At the SevenNet-0 (machine-learned potential) level, Cd4Te3Se (Pm-3m) shows a formation energy of -0.34 eV per atom.
According to PBE, HfZr2S5Se (P3m1) (remark: doubtful: it includes the strain energy of another functional's geometry) has a formation energy of -1.58 eV per atom.
At the LAK level, HfIr2NiSi4 (Pm) (remark: doubtful: it includes the strain energy of another functional's geometry) shows a formation energy of -0.46 eV per atom.
According to LDA, InB3N4 (Pmm2) (remark: doubtful: it includes the strain energy of another functional's geometry) has a formation energy of -0.33 eV per atom.
According to PBE, ZrGeSiO6 (P2) has a formation energy of -2.48 eV per atom.
According to PBE, CoNi2As3 (Cmc21) has a formation energy of -0.29 eV per atom.
At the PBEsol level, Sn2GeSiO8 (C2) (remark: doubtful: it includes the strain energy of another functional's geometry) shows a formation energy of -1.77 eV per atom.
According to PBE, phenacite-type germanium(IV) nitride (remark: doubtful) has a formation energy of 0.01 eV per atom. Experimentally, Ge3N4 (phase not stated) has a formation enthalpy of -61.9 kJ/mol (298 K).
According to r2SCAN+rVV10, TiScO3 (R3c) (remark: doubtful: it includes the strain energy of another functional's geometry) has a formation energy of -3.54 eV per atom.
At the PBE+D3(BJ) level, AgLi7O4 (R-3m) (remark: doubtful: it includes the strain energy of another functional's geometry) shows a formation energy of -1.45 eV per atom.
According to LDA, SnGeBi2S5 (R3m) has a formation energy of -0.44 eV per atom.
According to r2SCAN+rVV10, NbTiS4 (P-3m1) (remark: doubtful: it includes the strain energy of another functional's geometry) has a formation energy of -1.39 eV per atom.
According to MACE-MPA-0+D3(BJ) (machine-learned potential), Ba2ZrHfO6 (P4/mmm) has a formation energy of -3.54 eV per atom.
At the MACE-MPA-0 (machine-learned potential) level, Ga2AsCl (P-6m2) (remark: doubtful: it includes the strain energy of another functional's geometry) shows a formation energy of -0.25 eV per atom.
According to r2SCAN, CoNi2Cu2 (I4/mmm) (remark: doubtful: it includes the strain energy of another functional's geometry) has a formation energy of 0.09 eV per atom.
According to PBE+U, GdVB4 (Pbam) has a formation energy of -0.65 eV per atom.
At the PBE level, GeSc2Se2Te2 (I-4m2) shows a formation energy of -0.97 eV per atom.
According to PBEsol, CoTi (Pm-3m) has a formation energy of -0.41 eV per atom. Experiment gives it a formation enthalpy of -82.6 kJ/mol (298 K, direct synthesis calorimetry).
According to PBE+D3(BJ), Au5CuSn6 (P-3m1) (remark: doubtful: it includes the strain energy of another functional's geometry) has a formation energy of -0.16 eV per atom.
According to PBEsol, Sc2GaAlO6 (R3) has a formation energy of -3.05 eV per atom.
At the PBE+D3(BJ) level, In2GaAlO6 (Cm) (remark: doubtful: it includes the strain energy of another functional's geometry) shows a formation energy of -1.93 eV per atom.
At the SCAN level, Sr2TiNbO6 (P4/mmm) shows a formation energy of -3.37 eV per atom.
At the SevenNet-0 (machine-learned potential) level, Ba2TiNbO6 (P4/mmm) shows a formation energy of -2.97 eV per atom.
According to PET-MAD-S 1.6 (machine-learned potential), Ta4WZr2C7 (Cm) has a formation energy of -0.72 eV per atom.